Pd2Cd (C2/m), on the lattice of Pd2In by HSE06 => calculated bandgap energy 0.00 eV
MnO4 (P2/m), ferromagnetic configuration by HSE06+D3(BJ) => largest atomic spin magnetic moment 2.955 Bohr magnetons
NaLiGeTeO6 (R3), using the NaLiTiTeO6 cell parameters by r2SCAN => energy at which optical absorption first reaches 10 per micrometre 4.412 eV, reflectance at 589 nm 9.161 %, index of refraction at 589 nm 1.868, extinction coefficient at 589 nm 0.000, index of refraction at 193 nm 1.815, extinction coefficient at 193 nm 0.131
GaBP2 (P3m1), (11-20) plane strained biaxially by +1.6%, remaining dimensions unchanged by PET-MAD-S 1.6 (machine-learned potential) => total energy per atom referenced to zero strain 7.553 meV/atom, average of the two in-plane principal stresses (tension taken as positive) 4.578 GPa
La8Sb2Te4SeS (C2/m) by PBEsol => E_f -1.65 eV/atom
Li2InGaSe2Te2 (Fmm2) by PBEsol => calculated bandgap energy 0.39 eV
AlInCl6 (C2/c) by rev-vdW-DF2 => cell volume per atom 24.4 Å³ per atom
VSi2C3 (Cmc21) by HSE06 => largest atomic spin magnetic moment 1.138 Bohr magnetons
PbSi3C2Ge2 (Cm), under an applied pressure of 1.5 GPa by GFN1-xTB (tight binding) => cell volume per atom 18.2 Å³ per atom
SiO2 (P6322) by WC => calculated bandgap energy 5.75 eV [experiment: SiO2 (amorphous, fused silica): band gap = 9.0 eV (298 K)]
PbSnO3 (R-3) by evGW0@r2SCAN => calculated minimum direct band gap 4.573 eV [experiment: PbSnO3 (Fd-3m): band gap = 2.8 eV (powder, UV-vis diffuse reflectance)]
Fe7InAl4 (P-3m1) by HISS => net magnetic moment μ 1.55 μB/atom
CaIr2Pb7 (I4/mmm), using the CaIr2In7 cell parameters by r2SCAN => DOS within ~0.2 eV of EF 0.400 states/eV per atom
Cd4La3YPd8 (R-3m) by PBEsol => E_f -0.64 eV/atom
Sr2CaIrO6 (P21/c) by LDA (remark: not the ground state) => net magnetic moment μ 0.23 μB/atom
TaMnPtRh (I-4m2) by HSE06 => E_f -0.73 eV/atom
Ag2InGaTe4 (I-42m) by r2SCAN => calculated minimum direct band gap 0.167 eV [experiment: AgGa0.5In0.5Te2 (alloy, I-42d): band gap = 1.14 eV (film, optical absorption)]
rutile SnO2 (P42/mnm) by MACE-MPA-0 (machine-learned potential) => energy difference ΔE with respect to the Pbcn phase -15.34 meV/atom
BaAg2InSe4 (I-42m) by LDA => DOS within ~0.2 eV of EF 0.314 states/eV per atom
tetragonal BiFeO3 by DSH => largest atomic spin magnetic moment 4.301 Bohr magnetons [experiment: BiFeO3 (rhombohedrally distorted perovskite, R3c): ordered moment = 4.11 μB (single crystal, for Fe)]
Fe3N8 (R-3m), ++− spin pattern by LDA => largest atomic spin magnetic moment 1.034 Bohr magnetons, ΔE vs. the FM-start solution 45.59 meV per Fe atom
MnFe2PdPt2 (P4mm) by MACE-MPA-0 (machine-learned potential) (remark: not the ground state) => lowest q = 0 optical phonon frequency ν_opt (minus sign if imaginary) 67.20 cm^-1
Ti2NiAl3 (R-3m), using the Hf2NiAl3 cell parameters by PBEsol+SOC => net magnetic moment μ 0.20 μB/atom
K2O (Pnma) by DD-PBE0 => calculated minimum direct band gap 4.801 eV, median ħω of optical transitions 10.21 eV